Calculated properties

Crystal  Space group  lab value  Method  Vickers hardness (empirical estimate) [GPa]  Longitudinal speed of sound in a polycrystal [km/s]  Transverse speed of sound in a polycrystal [km/s]  Elastic Debye temperature [K]
indium mononitride  #216  InN (P63mc): nanoindentation hardness = 8.8 GPa (295 K, nanoindentation on the basal faces); InN (wurtzite, P63mc): Debye temperature = 660 K (calorimetric, calorimetry)  PBEsol  7.965  5.454  2.767  370.1